Simulation summary

We ran PBE on monoclinic ordered Cd₀.₅Zn₀.₅AlGaO₄ (space group C2/m, No. 12) and found that its theoretical band gap is 1.64 eV.
When orthorhombic ordered Ga₀.₂₅Al₀.₇₅N (space group Pmn2₁, No. 31) is calculated with PBE, the theoretical band gap is 3.38 eV. Experiment gives Ga0.25Al0.75N (alloy, wurtzite, P63mc) a band gap of 5.25 eV (film, 300 K, deep-UV photoluminescence).
We ran HSE06@PBE on monoclinic ordered In₀.₅Ga₀.₅Se (space group Pm, No. 6) and found that its theoretical band gap is 1.13 eV.
We ran r2SCAN on orthorhombic ordered In₀.₂₅Al₀.₇₅As₀.₅Sb₀.₅ (space group Pmm2, No. 25) and found that its theoretical band gap is 0.85 eV.
We ran B3LYP on the (110) tetragonal ordered Mg₀.₂Zn₀.₈O surface (space group I4/mmm, No. 139) (8.5 Å thick film) and found that its theoretical band gap is 3.05 eV. Experiment gives Mg0.2Zn0.8O (alloy, wurtzite, P63mc) an optical gap of 3.75 eV (film, 300 K, nominal composition, Mg fraction 0.1725 by EDX, Tauc plot of absorption).
When orthorhombic Ge1 Si5 W3 (space group Fmm2, No. 42) is calculated with r2SCAN+SOC, the theoretical band gap is 0.00 eV.
When tetragonal Ga1 In2 Sb3 (space group I4̄m2, No. 119) is calculated with PBEsol, the theoretical band gap is 0.00 eV.
When the (010) monoclinic Cs1 In1 Te3 surface (space group P2₁/c, No. 14) (19.9 Å thick film) is calculated with HSE06@PBE, the theoretical band gap is 1.76 eV.
We ran LDA on the (010) orthorhombic Al1 As3 In2 surface (space group Imm2, No. 44) (12.6 Å thick film) and found that its theoretical band gap is 0.84 eV.
When the (112̄0) trigonal C1 Si3 surface (space group P3m1, No. 156) (8.4 Å thick film) is calculated with LDA (remark: doubtful: the gap is so narrow that the bands may be crossed or inverted), the theoretical band gap is 0.08 eV.
When tetragonal ordered SrHf₀.₅Zr₀.₅O₃ (space group P4/mcc, No. 124) is calculated with LDA, the theoretical band gap is 3.80 eV.
We ran PBE on a (010) film of Ge1 Si1 Ti1 (about 9 Å thick, orientation given in the ordered crystal's axes, with carbon in place of the outermost germanium) and found that its theoretical band gap is 0.00 eV.